Simulation summary

According to PBEsol, nickel hydride (NiH) in Fm-3m has a K_0 of 223 GPa. Experimentally, it has a bulk modulus of 191 GPa (gamma2, fcc metal lattice with octahedral H (rocksalt), powder, 300 K, x-ray diffraction equation of state).

According to PBEsol, aluminum diboride (AlB2) in P6/mmm has a K_0 of 189 GPa. As measured, AlB2 (P6/mmm) has a bulk modulus of 170 GPa.

At the PBEsol level, Nb3TaP4 in C2 shows a K_0 of 208 GPa.

At the PBE level, LiCs3F4 in Pm-3m shows a K_0 of 23 GPa.